First-principles data

[HSE] PbHfMg2 (P4/mmm): V/N = 21.7 Å^3/atom
[MACE-MPA-0 (machine-learned potential)] GaZnPdIr2FeTi2 (I2_12_12_1): V/N = 14.1 Å^3/atom
[r²SCAN] HfSi4Ge2C7 (Cm): V/N = 11.5 Å^3/atom
[r²SCAN] HgZnV6N (I4/mmm): V/N = 13.0 Å^3/atom
[GGA-PBEsol] TiCoCu2 (P4/mmm): V/N = 11.9 Å^3/atom
[r²SCAN] IrCoGe4 (P4/mmm): V/N = 15.9 Å^3/atom
[GGA-PBEsol] Zn3Ru6VNb2 (Immm): V/N = 13.9 Å^3/atom
[GGA-PBEsol] Rb2AsSnH (P21/m): V/N = 30.8 Å^3/atom
[PET-OMat-S (machine-learned potential)] ZnMgTe2 (I-42d): V/N = 32.0 Å^3/atom
[r²SCAN] In2Mg (Cm): V/N = 24.3 Å^3/atom
[r²SCAN] Hf3Te (I-4): V/N = 22.0 Å^3/atom
[GGA-PBEsol] Ga2S2Te (Cc): V/N = 25.1 Å^3/atom
[r²SCAN] Cd3MgSeTe3 (Cm): V/N = 33.2 Å^3/atom
[r²SCAN] Zr2N2S (P-3m1): V/N = 14.6 Å^3/atom [measured: volume 14.43 Å³/atom (diffraction)]
[r²SCAN] In2F3 (C2/m): V/N = 18.0 Å^3/atom
[r²SCAN] AgPd3Te (P2_1/m): V/N = 17.2 Å^3/atom
[rVV10] Hf3TiS8 (R-3m): V/N = 22.5 Å^3/atom
[GGA-PBEsol] Cs2K2Na4Te3Se (Pm): V/N = 35.4 Å^3/atom
[PET-MAD-S 1.6 (machine-learned potential)] Au2Pd8Te (C2/m): V/N = 16.0 Å^3/atom
[optPBE-vdW] Nb3TaS8 (R3m): V/N = 20.3 Å^3/atom
[MACE-MPA-0+D3(BJ) (machine-learned potential)] InNa5O4 (Pmmn): V/N = 15.4 Å^3/atom
[GGA-PBEsol] SrIr2O6 (P-31m): V/N = 13.8 Å^3/atom
[vdW-DF-cx] TiIrGe (P-6m2): V/N = 15.0 Å^3/atom
[SevenNet-l3i5 (machine-learned potential)] RhCoZnAl (F-43m): V/N = 12.9 Å^3/atom
[r²SCAN] Ni4Pt4Fe3 (Immm): V/N = 12.9 Å^3/atom
[GGA-PBEsol] Ga2Al2NP3 (Cm): V/N = 17.4 Å^3/atom
[GGA-PBEsol] RuHf4 (P-1): V/N = 19.4 Å^3/atom
[GGA-PBEsol] RhGdSi (Pnma): V/N = 17.7 Å^3/atom
[OFR2] YbPt3 (Pm-3m): V/N = 16.0 Å^3/atom [measured: volume 16.48 Å³/atom (diffraction)]
[HISS] Ti3ZrB2 (Cm): V/N = 13.8 Å^3/atom
[r²SCAN] IrCoAl2 (P4/mmm): V/N = 12.4 Å^3/atom
[GGA-PBEsol] TiWO4 (I4_1md): V/N = 10.8 Å^3/atom